Simulation summary

* CaRh2Sn (Fm-3m): r²SCAN cell volume per atom 17.5 Å³/atom
* BaNdO(BO3) (Pm): r²SCAN cell volume per atom 15.3 Å³/atom
* Pt-Cu-Bi compound Pt<sub>3</sub>CuBi<sub>8</sub> (No. 148): r²SCAN+rVV10 cell volume per atom 25.3 Å³/atom
* barium rhodium silicide (BaRhSi) (No. 129): r²SCAN cell volume per atom 28.6 Å³/atom
* Rb (No. 194): r²SCAN+rVV10 cell volume per atom 92.3 Å³/atom [expt.: Rb (Im-3m): volume 88.37 Å³/atom (77 K, diffraction)]
* YBe<sub>2</sub>B<sub>2</sub>C (No. 139): GGA-PBEsol cell volume per atom 10.2 Å³/atom
* calcium aluminum selenide (CaAl<sub>2</sub>Se<sub>4</sub>) (No. 66): r²SCAN cell volume per atom 25.4 Å³/atom
* Li-Tl compound Li<sub>3</sub>Tl<sub>7</sub> (No. 186): r²SCAN cell volume per atom 25.1 Å³/atom